Calculated properties

According to GGA-PBE, AlTiNd<sub>2</sub>O<sub>6</sub> (space group P4/mmm, #123) (remark: not the ground state) has a density of 6.639 g/cm3, a nearest-neighbor distance averaged over all atoms of 2.064 Å, a lattice parameter a of 3.868 Å, a unit-cell edge length c of 7.679 Å and a mean bond length between the Nd site and its 12 nearest neighbours of 2.729 Å.
At the GGA-PBEsol level, Heusler SnRh<sub>2</sub>Mn (space group Fm-3m, #225) shows a magnetic moment per atom of 1.17 μ_B/atom. In experiments on it, the saturation moment per atom is 0.775 μB (Heusler, 5 K).
According to GGA-PBEsol, CoMnP (space group Pnma, #62) has a lattice parameter a of 5.771 Å, a length of lattice vector b of 3.412 Å, a unit-cell edge length c of 6.592 Å, a density of 7.411 g/cm3, a nearest-neighbor distance averaged over all atoms of 2.228 Å and a shortest P nearest-neighbour distance of 2.157 Å. Experimentally, it has a = 5.947, b = 3.504, c = 6.726 Å (diffraction, on the paper's own axes).
According to DFT-LDA, CdGe<sub>2</sub>SnTe<sub>5</sub> (space group P3m1, #156) (in the unit cell of ZnGe<sub>2</sub>SnTe<sub>5</sub>) has a D(E) averaged from about 0.2 eV below to about 0.2 eV above E<sub>F</sub> of 0.566 states/eV per atom.
According to GGA-PBEsol, NbAs (space group I4<sub>1</sub>md, #109) (under uniaxial strain of +3.6% in the [001] direction) has a lattice parameter a of 3.405 Å, a unit-cell edge length c of 12.01 Å, a density of 8.008 g/cm3, a nearest-neighbor distance averaged over all atoms of 2.610 Å, a shortest As nearest-neighbour distance of 2.610 Å and a maximum distance from As to its first-shell neighbors of 2.622 Å. Measurements on unstrained NbAs (I41md) find a = 3.449, c = 11.665 Å. Measurements on unstrained NbAs (tetragonal, I41md) find a density of 7.93 g/cm³.
At the GGA-PBEsol level, AlGa<sub>2</sub>As<sub>3</sub> (space group Imm2, #44) (under uniaxial strain of -0.8% in the [010] direction) shows a calculated lowest direct band-gap energy E<sub>dir</sub> of 0.584 eV.
At the PBE+D3(BJ) level, ordered W<sub>0.5</sub>Mo<sub>0.5</sub>S<sub>1.5</sub>Se<sub>0.5</sub> (space group Cm, #8) shows a shortest W nearest-neighbour distance of 2.394 Å and a maximum distance from W to its first-shell neighbors of 2.527 Å.
According to GGA-PBE, zinc blende Sn<sub>0.5</sub>Ge<sub>0.5</sub> has a bulk modulus of 45 GPa.
According to GGA-PBEsol, Ga<sub>2</sub>NAs (space group P3m1, #156) ((0001) biaxial strain, ε = -2.4%) has a strain energy of 12.23 meV atom⁻¹ and an average in-plane normal stress (+ tensile, − compressive) of -4.891 GPa.
According to GGA-PBEsol, NiPt<sub>2</sub>CoSi<sub>4</sub> (space group Pm, #6) ((010) biaxial strain, ε = -3%) (remark: doubtful: the average over energy may be far from the value at the Fermi level itself, and can even change the other way) has a D(E) averaged from about 0.2 eV below to about 0.2 eV above E<sub>F</sub> of 0.276 states/eV per atom.
According to GGA-PBE, tetragonal Mn<sub>2</sub>Sb has a lattice parameter a of 3.902 Å, a unit-cell edge length c of 6.462 Å, a density of 7.818 g/cm3, a nearest-neighbor distance averaged over all atoms of 2.670 Å, a shortest Sb nearest-neighbour distance of 2.745 Å and a maximum distance from Sb to its first-shell neighbors of 2.764 Å. In experiments on Mn2Sb (P4/nmm), a = 4.088 Å (tetragonal) and the density is 7 g/cm³ (tetragonal, 298 K).
At the GGA-PBEsol level, a 2D slab of WVZr<sub>2</sub>Te<sub>8</sub> (remark: not the ground state; doubtful) shows a magnetic moment per atom of 0.16 μ_B/atom.